Calculated properties

At the DFT-HSE06 level, KPt2Te3 (R-3m) shows a calculated E_g^dir of 0.96 eV.

According to DFT-HSE06, As2S3 (P31m, #157) has a calculated E_g^dir of 2.06 eV. Measurements on As2S3 (phase not stated) find a smallest direct gap of 2.9 eV (single crystal, optical absorption and reflectivity).

According to DFT-HSE06, NaTl3S4 (I422, #97) has a calculated E_g^dir of 2.26 eV.

At the DFT-r2SCAN level, CdBe4Te5 (I-4, #82) shows a calculated E_g^dir of 2.97 eV.

At the r2SCAN+rVV10 level, CONBr (Cmc2_1, #36) shows a calculated E_g^dir of 3.05 eV.

At the DFT-HSE06 level, Pb(SCN)2 (C2/c, #15) shows a calculated E_g^dir of 3.53 eV.

According to DFT-HSE06, Sr2PtO (R-3m) has a calculated E_g^dir of 1.28 eV, a mass per unit volume of 7.18 g/cm^3 and a signed distance to the hull of all other phases (positive above) of 248 meV/atom.

At the r2SCAN+D4 level, H4P3O2Cl7 (P1, #1) shows a calculated E_g^dir of 4.24 eV.

At the DFT-PBE level, ordered Sr0.5Ca0.5O (R-3m, #166) (non-spin-polarized) shows a calculated E_g^dir of 3.64 eV.

At the DFT-HSE06 level, CeVO4 (P3_121, #152) shows a calculated E_g^dir of 2.89 eV. In the lab, CeVO4 (I41/amd) shows a band gap of 1.8 eV (powder, diffuse reflectance).

At the DFT-HSE06 level, Al2(BO3)F3 (R32, #155) shows a calculated E_g^dir of 9.05 eV.

At the DFT-HSE06 level, SrCaPb (P-62m, #189) shows a calculated E_g^dir of 0.13 eV.

At the DFT-HSE06 level, NaGa4Br5 (Cmcm) shows a calculated E_g^dir of 2.16 eV.

At the DFT-HSE06 level, Tl2S (Fd-3m, #227) shows a calculated E_g^dir of 0.75 eV. As measured, Tl2S (R-3) has a band gap of 1.2 eV.

According to DFT-HSE06, Y2Si2O7 (P2_1/m, #11) has a calculated E_g^dir of 7.18 eV.

According to DFT-HSE06, RbSbCl2F2 (P2/c, #13) has a calculated E_g^dir of 4.59 eV.

At the DFT-HSE06 level, RbSn2Cl5 (I4/mcm, #140) shows a calculated E_g^dir of 3.88 eV.

At the DFT-HSE06 level, ordered CsSn0.5Ge0.5Cl3 (Fm-3m, #225) shows a calculated E_g^dir of 1.48 eV, a mass per unit volume of 3.43 g/cm^3 and a signed distance to the hull of all other phases (positive above) of 37 meV/atom.

According to DFT-r2SCAN, Na4Al3Si3O12(O2) (P1, #1) has a calculated E_g^dir of 1.01 eV.

At the DFT-HSE06 level, Ge2H3I2Cl (P1) shows a calculated E_g^dir of 3.26 eV.

According to DFT-HSE06, K4PtS2 (R-3m, #166) has a calculated E_g^dir of 2.33 eV, a mass per unit volume of 3.21 g/cm^3 and a signed distance to the hull of all other phases (positive above) of 4 meV/atom.

At the DFT-HSE06 level, PtGe2I6 (Fdd2, #43) shows a calculated E_g^dir of 0.95 eV.

At the DFT-r2SCAN level, Rb3GdF6 (P2_1/c, #14) shows a calculated E_g^dir of 6.22 eV.

At the DFT-r2SCAN level, Bi2Fe2Mo2O13 (P312) shows a calculated E_g^dir of 0.41 eV.